First-principles data

wurtzite boron monophosphide (space group #186) (at 5 GPa) was studied in LDA, where its volume per atom equals 11.0 Å^3/atom. Measurements on BP (F-43m) at ambient pressure find a volume of 11.77 Å³/atom (diffraction).
A 2D sheet of Bi$_4$S$_3$Te$_3$ was studied in PBE, where its ionization potential equals 5.77 eV.
erniggliite (Tl$_2$As$_2$SnS$_6$) (+2.4% biaxial strain in the (0001) plane) was studied in HSE06@PBE, where its calculated E$_g$ equals 1.27 eV. When unstrained Tl2As2SnS6 (P-3) is measured, the band gap is 1.68 eV (powder, diffuse reflectance).
orthorhombic Fe$_2$Pt$_3$PdNi$_2$ (space group #25) was studied in SCAN (remark: doubtful: it includes the strain energy of another functional's geometry), where its formation energy equals -0.32 eV/atom.
rhombohedral TlLuO$_2$ (space group #166) was studied in PBE, where its softest optical mode frequency at q = 0 (negative if unstable) equals 21.67 cm-1.
tetragonal PbSnSSe (space group #123) was studied in LDA, where its volume per atom equals 25.5 Å^3/atom.
Within PBE+D3(BJ), rhombohedral sodium metaaluminate (space group #160) (at 4.5 GPa) is found to have a volume per atom of 10.0 Å^3/atom.
Within PET-OMat-S (machine-learned potential), tetragonal cobalt distannide (space group #140) (+1.5% biaxial strain in the (001) plane) (remark: without LO-TO splitting) is found to have a highest phonon wavenumber at q = 0 (without LO–TO splitting) of 210 cm-1.
tetragonal Pb$_2$HfZrO$_6$ (space group #123) was studied in PBE (remark: doubtful), where its harmonic average of the effective mass of holes over crystal directions equals 1.633 m0.
Within PBE, rhombohedral TaNbGe$_2$ (space group #166) is found to have a volume per atom of 18.2 Å^3/atom.
CoNi2WO6 (space group R3) was studied in PBE, where its volume per atom equals 10.5 Å^3/atom.
tetragonal LaPbAlTiO$_6$ (space group #131) (-3% biaxial strain in the (001) plane) was studied in mBJ (remark: doubtful: the result may have an error that comes from the set-up or the analysis), where its electron band mass equals 2.32 m0.